DFT (PBEsol) run on RuNiAl2 [#123], +4.5% shear strain between [100] and [001] (remark: without LO-TO splitting) finished: highest Γ-point phonon frequency = 390 cm-1
r²SCAN+rVV10 run on GaB2N3 [#187] finished: electronic density of states near the Fermi level (within about 0.4 eV) = 0.230 states/eV per atom
DFT (PBEsol) run on Nb3WNi4Si4 [Pm], -0.8% biaxial strain in the (001) plane finished: a-axis length = 6.097 Å, unit cell dimension b = 3.601 Å, unit-cell edge length c = 7.060 Å, ρ = 8.675 g/cm³, mean nearest-neighbor separation = 2.379 Å, shortest center-to-vertex distance in the Nb coordination polyhedron = 2.608 Å
DFT (PBEsol) run on tetrataenite (NiFe), +1.6% uniaxial strain along [001], other dimensions held finished: net magnetization = 1.58 μB per atom [experimental value: unstrained Fe0.5Ni0.5 (alloy, Fm-3m): saturation moment per atom 1.69 μB (experimental value quoted from Swartzendruber et al.)]
DFT (PBE) run on ordered Mg0.4Zn0.6O [#160] finished: heat of formation = -1.89 eV per atom
DFT (r2SCAN) run on ZrRuSi [#189], +1% biaxial strain in the (11-20) plane finished: V/N = 16.1 Å³/atom [experimental value: unstrained ZrRuSi (P-62m): volume 15.78 Å³/atom (diffraction)]
GFN1-xTB (tight binding) run on NbMoS4 [P-6m2], +1.5% uniaxial strain along [11-20] finished: V/N = 17.2 Å³/atom
DFT (r2SCAN) run on wurtzite gallium(III) antimonide [#186], +1.2% uniaxial strain along [11-20] finished: V/N = 29.0 Å³/atom
DFT (PBEsol) run on rock-salt tungsten monocarbide, -1.5% biaxial strain in the (110) plane finished: lowest ω_opt(Γ) (< 0 if imaginary) = 418.8 cm-1
DFT (PBE) run on Y2Pt2AsSb [#160] finished: V/N = 23.2 Å³/atom
DFT (PBE) run on ordered Mg0.5Zn0.5O [#123] finished: a-axis length = 3.040 Å, unit-cell edge length c = 4.290 Å, ρ = 5.096 g/cm³, mean nearest-neighbor separation = 2.145 Å
DFT (LDA) run on FeCo [R-3m] finished: electronic density of states near the Fermi level (within about 0.2 eV) = 1.181 states/eV per atom, average Fermi velocity = 2.770 10⁵ m/s, degree of spin polarisation around E_F = -64.05 %, largest atomic spin magnetic moment = 2.495 μB [experimental value: FeCo (CuZn type, Pm-3m): ordered moment 3 μB (for Fe, ordered state)]
DFT (PBEsol) run on tetragonal lead(II) titanate [#99], +2% biaxial strain in the (001) plane finished: strain-induced change in total energy = 5.540 meV/atom
DFT (PBE) run on ordered Ge0.75Si0.25 [#156], -0.5% uniaxial strain along [0001] finished: strain-induced change in total energy = 0.280 meV/atom, σ (uniaxial, tension positive) = -0.771 GPa
DFT (PBE) run on cobalt monoaluminide (CoAl) [#166], spins alternating (10-11) planes finished: net magnetization = 0.00 μB per atom
DFT (r2SCAN) run on hafnium(III) nitride (HfN) [#194] (remark: doubtful) finished: average Fermi velocity = 5.138 10⁵ m/s